1. MgF2 [Pa-3], (001) surface, 9.9 Å film: HSE06@PBE ionisation energy 10.06 eV
2. monoclinic Ge1 Si5 Ta3 [C2, No. 5]: r²SCAN theoretical energy gap 0.00 eV
3. cubic aluminum gallium nitride (Al$_{3}$GaN$_{4}$) [Pm-3m, No. 221], Ti replacing Ga (TiGa), site fraction 1/4: HSE theoretical largest E$_{g}$ near the Fermi energy 2.893 eV, theoretical highest occupied to lowest unoccupied eigenvalue gap 0.483 eV, total magnetization of the cell 1 μ_B, maximum spin magnetic moment on a single atom 0.820 μ_B [experimental value: Al0.75Ga0.25N (alloy, wurtzite, P63mc): band gap = 5.25 eV (film, 300 K, deep-UV photoluminescence)]
4. rhombohedral Al4 As1 P3 (11-20) [R3m, No. 160], d$_{slab}$ = 5.9 Å: GGA-PBE theoretical lowest direct band-gap energy E$_{dir}$ 0.382 eV